Computed values

crystal  space group  system  theory  remark  result  expt.
ZrNbAlC  P-3m1  Si substituting for Al, 1 in 8  HSE06  -  substitution energy E$_{sub}$ -0.2 eV  -
CuInS$_{2}$  Pna2$_{1}$, no. 33  -  r2SCAN+D3(BJ)  -  V/N 21 Å3/atom  CuInS2 (I-42d): volume 21.20 Å³/atom (diffraction)
BiSb3SeTe5  Cm  sheet, 2 layers  r2SCAN+D3(BJ)  doubtful  conduction band minimum below the vacuum level 4.2 eV  -
ZrScTi2Ni8Al4  I4/mmm  -  PET-OMat-S (machine-learned potential)  -  V/N 13 Å3/atom  -
MoRu$_{2}$Al  -  thin (110)-oriented layer, about 8 Å thick, with Pt for the outermost Ru  r2SCAN  -  DOS within ~0.2 eV of E$_{F}$ 0.616 states/eV per atom  -
Ru3Co2  P-3m1  (10-10) surface, 6.8 Å film  PBEsol  -  magnetic moment 0.6 Bohr magnetons per atom  -
Hf$_{4}$Pd$_{2}$AgAu$_{5}$  I4mm, no. 107  -  optPBE-vdW  -  DOS within ~0.4 eV of E$_{F}$ 0.362 states/eV per atom; formation energy referenced to the P4mm phases of Hf$_{2}$PdAu$_{3}$ and Hf$_{2}$PdAg$_{3}$ -7.135 meV atom⁻¹  -
CdSe  Fm$\bar{3}$m, no. 225  -  r2SCAN  -  DOS within ~0.4 eV of E$_{F}$ 0.283 states/eV per atom  -
MgPSe$_{3}$  R$\bar{3}$, no. 148  ultrathin sheet, 1 layer  r2SCAN+D3(BJ)  -  cleavage energy E$_{cl}$ 0.3 J/m²  -
CaVF$_{4}$  I4$_{1}$md, no. 109  -  HSE06  -  calculated widest band gap in the vicinity of the Fermi level 3.421 eV; calculated energy gap between occupied and unoccupied states 3.421 eV; maximum local spin moment 2.450 μB  -
BaCaPt$_{2}$Ga$_{2}$  P$\bar{3}$m1, no. 164  Vac$_\text{Ca}$ (q = 0), 24-atom cell, from the pure elements  PBEsol  -  ΔE$_{f}$ 2.5 eV  -
Si$_{2}$Te$_{3}$  P$\bar{3}$1m, no. 162  ultrathin sheet, 1 layer  r2SCAN+rVV10  -  cleavage energy E$_{cl}$ 0.3 J/m²  -